Calculations on Sr$_2$MgOsO$_6$ (space group Fm$\bar{3}$m) (+6.75% shear strain between [110] and [001]) with DFT-PBEsol yield an average nearest-neighbor distance ⟨d$_{NN}$⟩ of 2.084 angstrom, a smallest first-neighbour distance of magnesium of 2.016 angstrom and a longest Mg–X distance (X = first-shell neighbor) of 2.018 angstrom.
With PBE+D3(BJ), we obtain for Zr$_3$STe$_5$ (space group P3m1) (-3% biaxial strain in the (0001) plane) an ε$_{zz}$ (z normal to the (0001) plane) of 1.706 %.
With PET-OMAD-S (machine-learned potential), we obtain for PbZn$_2$N$_2$ (space group P$\bar{3}$m1) (remark: without LO-TO splitting) a highest Γ-point phonon frequency of 393 cm-1.
With PBE+D3(BJ), we obtain for ordered TlGaS$_{0.75}$Se$_{1.25}$ (space group P3m1) (+1% biaxial strain in the (0001) plane) an a-axis length of 3.917 angstrom, a c lattice constant of 32.02 angstrom, a ρ$_{calc}$ of 6.196 g/cm3, an average nearest-neighbor distance ⟨d$_{NN}$⟩ of 2.566 angstrom, a smallest first-neighbour distance of selenium of 2.523 angstrom and a longest Se–X distance (X = first-shell neighbor) of 2.687 angstrom.
Calculations on HP3-silicon disulfide with HSEsol yield a calculated energy gap of 3.94 eV.
Calculations on HfPtSi (space group Pnma) (+3% uniaxial strain along [001], other dimensions held) with optB88-vdW yield a calculated energy gap of 0.00 eV.
With DFT (LDA), we obtain for La$_2$Ag$_4$SnGa (space group R$\bar{3}$m) a density of states within about 0.2 eV of the Fermi energy of 0.276 states/eV per atom.
With DFT-PBE, we obtain for ordered AlAs$_{0.5}$Sb$_{0.5}$ (space group P3m1) (+4.5% uniaxial strain along [1-100]) an a-axis length of 4.349 angstrom, a c lattice constant of 6.904 angstrom, a ρ$_{calc}$ of 3.790 g/cm3, an average nearest-neighbor distance ⟨d$_{NN}$⟩ of 2.553 angstrom, a smallest first-neighbour distance of aluminum of 2.498 angstrom and a longest Al–X distance (X = first-shell neighbor) of 2.701 angstrom.
Calculations on MnRhGe (space group P$\bar{6}$2m) (-2% uniaxial strain along [1-100]) with DFT-PBEsol yield a calculated energy gap of 0.00 eV.
With DFT-PBEsol, we obtain for In$_5$GaNAs$_5$ (space group Cm) (-0.75% uniaxial strain along [001]) a calculated energy gap of 0.00 eV.
Calculations on γ-silicon nitride (space group Fd$\bar{3}$m) with PBE0@PBE yield a calculated energy gap of 5.36 eV. In the lab, it shows a band gap of 5.05 eV (γ, spinel, direct).
Calculations on ordered CdS$_{0.4}$Se$_{0.4}$Te$_{0.2}$ (space group I$\bar{4}$m2) (at 1 GPa) with DFT-PBEsol yield an a-axis length of 4.279 angstrom, a c lattice constant of 30.00 angstrom, a ρ$_{calc}$ of 5.514 g/cm3, an average nearest-neighbor distance ⟨d$_{NN}$⟩ of 2.584 angstrom, a smallest first-neighbour distance of sulfur of 2.536 angstrom and a longest S–X distance (X = first-shell neighbor) of 2.540 angstrom.
Calculations on ordered GaTe$_{0.5}$S$_{0.5}$ (space group Ima2) (-1.5% biaxial strain in the (001) plane) with DFT-PBE yield an average volume per atom of 26.4 Å³ per atom.
Calculations on PdNi$_3$ (space group Cmmm) (+0.5% uniaxial strain along [001]) with MACE-MPA-0 (machine-learned potential) yield a ΔE vs. the undeformed cell of 0.205 meV per atom and a uniaxial stress (tension positive) of 1.069 GPa.
Calculations on Mg$_2$PCl (space group P$\bar{6}$m2) with DFT-PBEsol yield an average electron effective mass of 0.28 mₑ.
With HSE06@PBE, we obtain for a sheet of Zn2PBr (-1.5% uniaxial strain along a shortest lattice vector) (remark: doubtful) an electron affinity (EA) of 3.57 eV.
With PET-OMAD-S (machine-learned potential), we obtain for InGa3N4 (space group Pm) an average volume per atom of 12.4 Å³ per atom.
With r2SCAN+D3(BJ), we obtain for zinc selenide (space group P4/nmm) (+1.5% biaxial strain in the (001) plane) an average volume per atom of 22.3 Å³ per atom. Experimentally, unstrained ZnSe (F-43m) has a volume of 22.55 Å³/atom (diffraction).
Calculations on Fe$_2$Co$_3$Pt$_3$ (space group P4mm) with LAK yield an average volume per atom of 13.7 Å³ per atom.
With WC, we obtain for ZrCoSb (space group F$\bar{4}$3m) (on the lattice of ZrCoBi) a net magnetic moment μ of 0.00 μB per atom.
Calculations on lithium niobate (space group R3c) with DFT (LDA) yield a ρ$_{calc}$ of 4.839 g/cm3, an average nearest-neighbor distance ⟨d$_{NN}$⟩ of 1.905 angstrom, an a-axis length of 5.067 angstrom, a c lattice constant of 13.69 angstrom and a mean bond length between the Li site and its 6 nearest neighbours of 2.109 angstrom. Experiment gives it a density of 4.65 g/cm³ (single crystal, 298 K) and a = 5.138, c = 13.848 Å (rhombohedral perovskite).
With SevenNet-0 (machine-learned potential), we obtain for InAlO$_3$ (space group Imma) (remark: without LO-TO splitting) a highest Γ-point phonon frequency of 677 cm-1.
With MACE-MPA-0 (machine-learned potential), we obtain for GaAlO$_3$ (space group Cm) (-2% biaxial strain in the (010) plane) a ΔE vs. the undeformed cell of 9.679 meV per atom and a mean in-plane normal stress in the tension-positive convention of -7.730 GPa.
Calculations on ordered Cd$_{0.5}$Zn$_{0.5}$Te (space group P$\bar{4}$m2) (-1.2% biaxial strain in the (110) plane) with bond-order (force field) (remark: without LO-TO splitting) yield a highest Γ-point phonon frequency of 240 cm-1.
Calculations on W (space group Fm-3m) with DFT-PBEsol yield a density of states within about 0.2 eV of the Fermi energy of 1.254 states/eV per atom.
With DFT-PBE, we obtain for ZrWNi (space group Imma) (spins alternating (010) planes) a ρ$_{calc}$ of 11.20 g/cm3 and an average nearest-neighbor distance ⟨d$_{NN}$⟩ of 2.711 angstrom.
Calculations on FeRu3PtNi3 (space group P-4m2) with PET-OMat-S (machine-learned potential) yield an elastic modulus C$_{44}$ of 144.7 GPa.
With DFT-PBE, we obtain for LuInGaAlO$_6$ (space group Cm) (+1.2% uniaxial strain along [010]) a ΔE vs. the undeformed cell of 0.821 meV per atom and a uniaxial stress (tension positive) of 2.083 GPa.
With rev-vdW-DF2, we obtain for PtNiO$_4$ (space group C2/m) (-1% biaxial strain in the (100) plane) an average volume per atom of 10.9 Å³ per atom.
With DFT-PBE, we obtain for 19H-SiC (space group P3m1) (+1.2% biaxial strain in the (0001) plane) a hole effective mass m$_h$* harmonically averaged over directions of 0.540 mₑ, a ΔE vs. the undeformed cell of 5.259 meV per atom and a mean in-plane normal stress in the tension-positive convention of 6.616 GPa. Measurements on unstrained SiC (phase not stated) find a hole mass of 1 m_e (mean value).
With DFT-PBEsol, we obtain for Ti$_2$Au$_3$In$_3$ (space group Amm2) (at 4.5 GPa) an a-axis length of 4.680 angstrom, a lattice constant b of 6.022 angstrom, a c lattice constant of 10.03 angstrom, a ρ$_{calc}$ of 12.12 g/cm3, an average nearest-neighbor distance ⟨d$_{NN}$⟩ of 2.821 angstrom and a smallest first-neighbour distance of indium of 2.846 angstrom.
Calculations on InGaAlAs$_3$ (space group Imm2) with DFT-PBE yield an a-axis length of 4.160 angstrom, a lattice constant b of 4.166 angstrom, a c lattice constant of 17.68 angstrom, a ρ$_{calc}$ of 4.729 g/cm3, an average nearest-neighbor distance ⟨d$_{NN}$⟩ of 2.525 angstrom and a smallest first-neighbour distance of indium of 2.638 angstrom.